* PdNi5Se8 (I-4m2), neutral Pd-on-Ni antisite (6-fold site), 28-atom cell: PBEsol DOS within ~0.4 eV of EF 0.583 states/eV per atom
* tetragonal CrRu2Zn (#123), neutral Zn monovacancy, 32-atom host supercell: PBEsol DOS within ~0.4 eV of EF 0.968 states/eV per atom, spin polarisation near the Fermi level 8.47 %, net spin magnetisation per cell 2.811 μ_B, maximum local spin moment 0.466 μ_B
* tetragonal Ca2Pt3PdAl4 (#115): AM05 DOS within ~0.4 eV of EF 0.493 states/eV per atom
* tetragonal Y5Ag2In (#140): r2SCAN+D3(BJ)-ATM DOS within ~0.4 eV of EF 1.095 states/eV per atom
* Ti4InBiN2 (P-6m2), neutral Bi-on-Ti antisite (site 2 of 2), 32-atom cell: HISS DOS within ~0.4 eV of EF 0.457 states/eV per atom
* cubic Ba2SnBiO6 (#225), neutral Sn-on-Bi antisite defect, 40-atom host supercell: HSE06 DOS within ~0.4 eV of EF 0.081 states/eV per atom
* hexagonal Sc5Sn3 (#193), neutral Sc monovacancy (15-fold site), 32-atom host supercell: r2SCAN+SOC DOS within ~0.4 eV of EF 0.743 states/eV per atom
* hexagonal NbMn2 (#194), neutral Nb monovacancy, 36-atom host supercell: SCAN DOS within ~0.4 eV of EF 1.236 states/eV per atom
* cubic ordered Cr3Sn0.75Si0.25 (#202): HISS DOS within ~0.4 eV of EF 0.601 states/eV per atom, E_mix (ref. Cr3Si and Cr3Sn, both Pm-3n) 7.826 meV per atom
* orthorhombic Sr2Rh4CuSb3 (#21), substitutional Pt impurity at the Rh site (site 1 of 3), sublattice concentration 1/12: r2SCAN DOS within ~0.4 eV of EF 0.630 states/eV per atom
* orthorhombic VAu3 (#59), substitutional Nb impurity at the vanadium site, sublattice concentration 1/8: r2SCAN DOS within ~0.4 eV of EF 0.622 states/eV per atom, spin polarisation near the Fermi level 10.38 %, net spin magnetisation per cell 2.321 μ_B, maximum local spin moment 2.374 μ_B
* monoclinic ordered Hf0.75Ti1.25CoAu (#8): vdW-DF DOS within ~0.4 eV of EF 0.806 states/eV per atom
* hexagonal Pd6InSb (#187), neutral Pd monovacancy (site 1 of 2), 24-atom host supercell: HSEsol DOS within ~0.4 eV of EF 0.306 states/eV per atom
* orthorhombic AuAg5Zn6 (#65), substitutional Ga impurity at the Zn site (next to 6 Ag and 2 Au), sublattice concentration 1/18: LDA DOS within ~0.4 eV of EF 0.236 states/eV per atom
* orthorhombic Au4Zn3In (#51), substitutional Pb impurity at the In site, sublattice concentration 1/4: HSE06 DOS within ~0.4 eV of EF 0.223 states/eV per atom
* tetragonal ScTi2Ru3 (#123): HSE06 DOS within ~0.4 eV of EF 0.293 states/eV per atom
* SrNiCuGa (R3m), Zn substituting for Cu, 1 in 8: HSE12s DOS within ~0.4 eV of EF 0.446 states/eV per atom
* Pd5ZnP (P4/mmm), neutral Pd interstitial, 28-atom cell: PBEsol DOS within ~0.4 eV of EF 0.412 states/eV per atom
* tetragonal vanadyl molybdate (#85): r2SCAN DOS within ~0.4 eV of EF 0.032 states/eV per atom, spin polarisation near the Fermi level 55.40 %, maximum local spin moment 0.720 μ_B [experiment: ordered moment 0.41 μB (for V, 2 K, neutron powder diffraction)]
* monoclinic NbW3S3Se5 (#6): mTASK DOS within ~0.4 eV of EF 0.210 states/eV per atom
* hexagonal LaGa3 (#194), neutral Ga monovacancy, 24-atom host supercell: HSE06 DOS within ~0.4 eV of EF 0.322 states/eV per atom
* rhombohedral SrMg2Pt (#160), substitutional In impurity at the Mg site (site 2 of 2), doped with 6.25% indium: r2SCAN DOS within ~0.4 eV of EF 0.532 states/eV per atom
* Heusler FeCo2Ge (Fm-3m), Pb substituting for Fe, 1 in 8: LDA DOS within ~0.4 eV of EF 1.180 states/eV per atom, spin polarisation near the Fermi level -59.65 %, net spin magnetisation per cell 36.69 μ_B, maximum local spin moment 2.626 μ_B
* orthorhombic HfWSi (#62), substitutional Au impurity at the Hf site, sublattice concentration 1/8: LDA DOS within ~0.4 eV of EF 0.374 states/eV per atom